* tetragonal Mg2LiY (P4/mmm), 3:3 superlattice: HSE06 hybrid DFT density of electronic states g(E) within roughly 0.4 eV on either side of the Fermi level 0.581 states/eV per atom
* monoclinic ordered HfZr0.5Ti0.5CSi (Pm), 1:1 superlattice: r2SCAN meta-GGA density of electronic states g(E) within roughly 0.4 eV on either side of the Fermi level 0.335 states/eV per atom
* tetragonal Mn2B (I4/mcm): vdW-DF-cx (remark: doubtful: the average over energy may be far from the value at the Fermi level itself, and can even change the other way) density of electronic states g(E) within roughly 0.4 eV on either side of the Fermi level 0.953 states/eV per atom
* orthorhombic Zr2PdPtCu2In2 (Pmmm), 2:2 superlattice: r2SCAN meta-GGA density of electronic states g(E) within roughly 0.4 eV on either side of the Fermi level 0.406 states/eV per atom
* tetragonal ordered AmOBr0.5Cl0.5 (P4mm), 1:1 superlattice: DFT (PBEsol) (remark: doubtful) density of electronic states g(E) within roughly 0.4 eV on either side of the Fermi level 1.435 states/eV per atom, spin polarization around the Fermi energy 100 %
* Ni2ZnHgGa2 (Pmmm), 1 + 1 superlattice: HSE06 hybrid DFT (remark: doubtful: the average over energy may be far from the value at the Fermi level itself, and can even change the other way) density of electronic states g(E) within roughly 0.4 eV on either side of the Fermi level 0.277 states/eV per atom
* cubic UNi4Sn (F-43m): OFR2 density of electronic states g(E) within roughly 0.4 eV on either side of the Fermi level 1.829 states/eV per atom
* Ta2Si (I4/mcm): HSE03 density of electronic states g(E) within roughly 0.4 eV on either side of the Fermi level 0.459 states/eV per atom
* monoclinic Ba4Cu3Ag3 (P2/m), 1:1 superlattice: DFT (PBEsol) density of electronic states g(E) within roughly 0.4 eV on either side of the Fermi level 0.522 states/eV per atom
* orthorhombic Ag2BiSb (Pmma), 1:1 superlattice: rSCAN density of electronic states g(E) within roughly 0.4 eV on either side of the Fermi level 0.410 states/eV per atom
* trigonal Ni2Ga2Al (P-3m1): vdW-DF2 density of electronic states g(E) within roughly 0.4 eV on either side of the Fermi level 0.272 states/eV per atom
* tetragonal CoFeAl4 (P4/mmm): DFT (PBEsol) density of electronic states g(E) within roughly 0.4 eV on either side of the Fermi level 0.407 states/eV per atom, spin polarization around the Fermi energy -16.48 %, shear modulus (VRH average) 89.59 GPa, Young's modulus E in the Hill approximation 225.0 GPa, c11 208.8 GPa, c12 146.4 GPa
* orthorhombic ordered Zr0.5Ti0.5TaV2Ge2 (Pmm2), 2:2 superlattice: DFT (PBEsol) density of electronic states g(E) within roughly 0.4 eV on either side of the Fermi level 0.529 states/eV per atom
* monoclinic ordered Zr0.5Ti0.5Se2 (P2/m): TM density of electronic states g(E) within roughly 0.4 eV on either side of the Fermi level 0.238 states/eV per atom
* Y2Si3Ge3 (C2/m), 2 + 2 superlattice: N12 density of electronic states g(E) within roughly 0.4 eV on either side of the Fermi level 0.346 states/eV per atom
* hexagonal Fe4PtNi (P6/mmm): r2SCAN meta-GGA density of electronic states g(E) within roughly 0.4 eV on either side of the Fermi level 0.869 states/eV per atom, spin polarization around the Fermi energy -73.71 %, largest local magnetic moment (spin contribution) 2.883 μ_B
* tetragonal Sb (I41/amd): DFT-LDA density of electronic states g(E) within roughly 0.4 eV on either side of the Fermi level 0.533 states/eV per atom
* orthorhombic Cu2GeS3 (Imm2): DFT (PBEsol) density of electronic states g(E) within roughly 0.4 eV on either side of the Fermi level 0.136 states/eV per atom
* tetragonal RuO2 (P42/mnm): SCAN density of electronic states g(E) within roughly 0.4 eV on either side of the Fermi level 0.576 states/eV per atom
* tetragonal YIrAs (I41md): MS0 density of electronic states g(E) within roughly 0.4 eV on either side of the Fermi level 0.519 states/eV per atom
* L10 CoPt: DFT-LDA density of electronic states g(E) within roughly 0.4 eV on either side of the Fermi level 1.290 states/eV per atom, spin polarization around the Fermi energy -42.79 %, largest local magnetic moment (spin contribution) 1.750 μ_B; vs experimental value: ordered moment = 1.7 μB (for Co, on a powder)
* rhombohedral AgInSeTe (R3m): DFT-LDA density of electronic states g(E) within roughly 0.4 eV on either side of the Fermi level 0.293 states/eV per atom
* RuBC (Pmm2), 1 + 1 superlattice: WC density of electronic states g(E) within roughly 0.4 eV on either side of the Fermi level 0.678 states/eV per atom
* orthorhombic PtPdNiGa (Pmmm): DFT (PBEsol) density of electronic states g(E) within roughly 0.4 eV on either side of the Fermi level 0.899 states/eV per atom, spin polarization around the Fermi energy -20.72 %, largest local magnetic moment (spin contribution) 0.378 μ_B